Computed values

## CsCl-type RuSi (space group Pm-3m, No. 221)
HSE06 results
density of states within about 0.4 eV of the Fermi level: 0.116 states/eV per atom

## WReS3Te (space group P3m1)
optB86b-vdW results
density of states within about 0.2 eV of the Fermi level: 0.360 states/eV per atom

## TlCdFBr2 (space group P2_1/m, No. 11)
r²SCAN+rVV10 results
remark: without LO-TO splitting
highest zone-center phonon: 334 cm⁻¹

## B2 MgO
PBEsol results
volume: 9.1 Å³ per atom
experiment: MgO (Fm-3m): volume = 9.35 Å³/atom (300 K, diffraction)